Computed values

## Co4 Fe2 Mn1 Ni5 (space group No. 47), at 12 GPa
GGA-PBE results
DOS within ~0.4 eV of EF: 1.010 states/eV per atom
degree of spin polarisation around EF: -4.72 %
largest on-site spin moment: 2.655 μB

## Ag3 Al8 Cu1 (space group No. 21), +1.6% biaxial strain in the (001) plane
PBE+D3(BJ) results
DOS within ~0.4 eV of EF: 0.335 states/eV per atom

## potassium trifluorocobaltate(II) (KCoF3) (space group No. 123), at 6 GPa
LDA results
DOS within ~0.4 eV of EF: 0.683 states/eV per atom
largest on-site spin moment: 2.466 μB
experimental value: KCoF3 (P4/mmm) at ambient pressure: ordered moment 3.33 μB (powder, for Co, neutron diffraction)

## Hf1 Mo2 O8 Zr1 (space group No. 21)
r²SCAN results
DOS within ~0.4 eV of EF: 0.258 states/eV per atom
degree of spin polarisation around EF: 92.21 %
largest on-site spin moment: 1.157 μB

## HfMn6Sn6 (space group P6/mmm), spins alternating (0001) planes
MS2 results
DOS within ~0.4 eV of EF: 0.583 states/eV per atom
largest on-site spin moment: 2.631 μB
experimental value: HfMn6Sn6 (P6/mmm): ordered moment 2.18 μB (powder, for Mn, 2 K, neutron diffraction)

## C5 Ge1 Si5 Sn1 (space group No. 156), +0.5% biaxial strain in the (0001) plane
GFN1-xTB (tight binding) results
DOS within ~0.4 eV of EF: 0.072 states/eV per atom
energy relative to the unstrained structure: 0.749 meV/atom
average in-plane stress (tensile positive): 1.842 GPa

## Al1 B5 N3 P3 (space group No. 38), at 3 GPa
PBE+D3(BJ) results
remark: doubtful
DOS within ~0.4 eV of EF: 0.129 states/eV per atom

## MgAg2SiTe4 (space group Ama2)
PBEsol+D3(BJ) results
remark: doubtful
DOS within ~0.4 eV of EF: 0.318 states/eV per atom

## PbSi3Ge4 (space group P3m1), -4.5% biaxial strain in the (0001) plane
GGA-PBEsol results
DOS within ~0.4 eV of EF: 0.250 states/eV per atom
average in-plane stress (tensile positive): -6.483 GPa

## Co2 Ni2 Ru1 Si10 (space group No. 107), at 4 GPa
GGA-PBE results
DOS within ~0.4 eV of EF: 0.278 states/eV per atom

## Mn3 Si1 W2 (space group No. 194)
GGA-PBEsol results
DOS within ~0.4 eV of EF: 1.076 states/eV per atom
degree of spin polarisation around EF: 31.48 %
largest on-site spin moment: 1.219 μB

## Fe6Co2PtNi3 (space group Pm), +2.4% biaxial strain in the (001) plane
GGA-PBE results
DOS within ~0.4 eV of EF: 0.948 states/eV per atom
degree of spin polarisation around EF: -49.76 %
largest on-site spin moment: 2.725 μB
energy relative to the unstrained structure: 6.296 meV/atom
average in-plane stress (tensile positive): 3.334 GPa